DFT results

When the (001) surface of Rh6Zn5B (Immm) (18.4 Å film) is calculated with vdW-DF2 (remark: doubtful: it includes the strain energy of another functional's geometry), the surface energy σ is 0.91 J m⁻².

When the (100) surface of Zn2Rh2Ba (#139) (6.7 Å thin film) is calculated with r2SCAN, the surface energy σ is 1.11 J m⁻².

We ran MACE-MPA-0 (machine-learned potential) on a Sb atom occupying a Se lattice site (site 2 of 3) in a sheet of Nb2CuSe6 (1 in every 18 substituted) and found that its ΔE_sub is 0.98 eV.

We ran HSE06 on the (110) surface of Mg3Pd2In (P4/mmm) (4.4 Å film) and found that its E_vac − E_F is 3.90 eV.

When neutral Ag on the Ca site (20-fold site) in Zn2Ag7Ca3 (#12) (36 atoms per supercell, pure elements as reference) is calculated with PET-OMAD-S (machine-learned potential), the formation enthalpy is 1.43 eV.

When the (11-20) surface of Cu3Ag5 (#160) (4.2 Å thin film) is calculated with r2SCAN, the density of states within about 0.2 eV of the Fermi energy is 0.297 states/eV per atom.

We ran HSE06 on SrLaNiO4 (Cmcm) and found that its density of states within about 0.4 eV of the Fermi energy is 0.078 states/eV per atom.

We ran LDA on SnMg4Sr2Ge3 (#21) (remark: doubtful) and found that its density of states within about 0.4 eV of the Fermi energy is 0.199 states/eV per atom.

When SnGa2CuCa (#5) is calculated with N12, the density of states within about 0.4 eV of the Fermi energy is 0.236 states/eV per atom.

We ran PBEsol+DMFT on CoZnAg2TeO6 (#5) and found that its largest screened d-shell local moment in the paramagnetic phase is 2.873 μ_B and its highest instantaneous on-site magnetic moment of the d electrons is 2.897 μ_B.

We ran r2SCAN+rVV10 on the (311) surface of fluorite-type Sn2Pt (9.7 Å thin film) and found that its computed bandgap energy is 0.00 eV.

We ran r2SCAN+D3(BJ) on Y substituting for Sb in rhombohedral Sb2Te3 (R-3m) (1 in 14) and found that its ΔE_sub is -3.70 eV.

We ran r2SCAN on a neutral vacancy on the Bi sublattice in BiNa2Cs (#164) (32 atoms per supercell, pure elements as reference) and found that its formation enthalpy is 3.04 eV.

We ran PBEsol on Co8Fe4Si3Ge (Pm-3m) and found that its net magnetization is 1.30 μB per atom.

We ran vdW-DF3-opt2 on the (11-20) surface of CuPtBa2 (#160) (8.9 Å thin film) and found that its computed bandgap energy is 0.00 eV.

When a neutral vacancy on the Se sublattice (site 5 of 7) in Zn4Cd4Se7Te (#156) (48 atoms per supercell) is calculated with r2SCAN, the computed electronic gap between occupied and empty levels is 0.000 eV.

When AgBaF6 (#12) is calculated with SevenNet-0 (machine-learned potential) (remark: doubtful), the Voigt–Reuss–Hill shear modulus is 13.46 GPa, the Young's modulus (Voigt–Reuss–Hill average) is 37.11 GPa, the elastic stiffness constant C11 is 70.24 GPa, the elastic stiffness constant C12 is 39.68 GPa, the elastic stiffness constant C13 is 34.79 GPa and the elastic stiffness constant C33 is 102.1 GPa.

When the (100) surface of CdAgCsTe2 (#119) (9.1 Å thin film) is calculated with HSE06, the computed bandgap energy is 1.92 eV.

When the (010) surface of Ga4Au2Sr3 (#12) (4.5 Å thin film) is calculated with HSE06, the density of states within about 0.2 eV of the Fermi energy is 0.322 states/eV per atom.

When an As atom occupying a Sb lattice site in Mg2EuSb2 (#164) (x_As = 8.33%) is calculated with SCAN+rVV10, the density of states within about 0.4 eV of the Fermi energy is 1.217 states/eV per atom, the spin polarisation near the Fermi level is 99.22 %, the net magnetic moment of the simulation cell (spin only) is 42 μ_B and the largest atomic spin magnetic moment is 6.654 μ_B.

When a neutral vacancy on the Ag sublattice in Ag2Pd6B (#225) (36 atoms per supercell, pure elements as reference) is calculated with AM05 (remark: doubtful: it includes the strain energy of another functional's geometry), the formation enthalpy is 1.88 eV.

When V substituting for Zn in ZnTe (F-43m) (1 in 16) is calculated with HSE06 (remark: doubtful), the computed largest E_g near the Fermi energy is 1.221 eV. As measured, undoped ZnTe (F-43m) has a band gap of 2.39 eV (2 K).

When a Re atom occupying a W lattice site (site 1 of 3) in MoW3Ta3 (#8) (1 in every 12 substituted) is calculated with r2SCAN, the density of states within about 0.4 eV of the Fermi energy is 0.579 states/eV per atom.

We ran PBE0 on an As atom occupying a Se lattice site (site 2 of 3) in Na2GeSe3 (#14) (1 in every 24 substituted) and found that its computed largest E_g near the Fermi energy is 2.065 eV, its computed electronic gap between occupied and empty levels is 2.065 eV, its net magnetic moment of the simulation cell (spin only) is 1 μ_B and its largest atomic spin magnetic moment is 0.397 μ_B. Measurements on undoped Na2GeSe3 (P21/c) find a band gap of 2.6 eV (absorption edge in optical transmission).

When a Ga atom occupying a B lattice site in Ba4B2N4O (#64) (1 in every 8 substituted) is calculated with SevenNet-0 (machine-learned potential) (remark: doubtful: the cell isn't fully relaxed), the ΔE_sub is 3.35 eV.

When a Cd atom occupying a Mg lattice site (next to 4 Ir and 10 Mg) in AgIr2Mg6 (#164) (1 in every 24 substituted) is calculated with r2SCAN, the unit-cell edge length a is 4.554 Å, the lattice constant c is 8.509 Å, the mean distance between the dopant and its 14 nearest neighbours is 3.028 Å and the change in average atomic volume is 0.046 %.

We ran HISS on a neutral vacancy on the Ta sublattice in fergusonite-type TaEuO4 (24 atoms per supercell) and found that its net magnetic moment of the simulation cell (spin only) is 19 μ_B and its largest atomic spin magnetic moment is 5.921 μ_B.

When Al2RhIr3W2 (#107) is calculated with PBEsol, the polycrystalline P-wave velocity is 5.640 km s⁻¹, the polycrystalline shear wave velocity is 3.254 km s⁻¹ and the Debye temperature from elastic constants is 446.6 K.

We ran PBEsol on a Te atom occupying a Se lattice site (site 3 of 7) in Zn2Cd5Se7 (#160) (1 in every 21 substituted) and found that its computed largest E_g near the Fermi energy is 0.564 eV and its computed electronic gap between occupied and empty levels is 0.564 eV.

When the (11-20) surface of Ni4Pd2Pt (#160) (4.0 Å thin film) is calculated with PBEsol, the E_vac − E_F is 4.85 eV.

When a Pb atom occupying an Ag lattice site (11-fold site) in Cu2Ag3La2 (#12) (1 in every 12 substituted) is calculated with PBEsol, the ΔE_sub is -0.10 eV.

We ran PBEsol on the (010) surface of double perovskite NiMnLa2O6 (#14) (5.4 Å thin film) and found that its E_vac − E_CBM is 4.72 eV.